1. cubic potassium trifluorozincate: WC volume per atom 13.3 Å3/atom; vs measured: volume = 13.29 Å³/atom (diffraction)
2. molybdenum disulphide, atomically thin sheet, both in-plane lattice constants changed by +1.2%: PBE E$_{vac}$ − E$_{VBM}$ 5.85 eV
3. full-Heusler FeCo$_2$In: r2SCAN net magnetization 1.37 μB/atom
4. ferberite (FeWO4) (P2/c), -1.6% uniaxial strain along [001]: PBE volume per atom 11.2 Å3/atom; vs measured: unstrained FeWO4 (P2/c): volume = 11.31 Å³/atom (diffraction)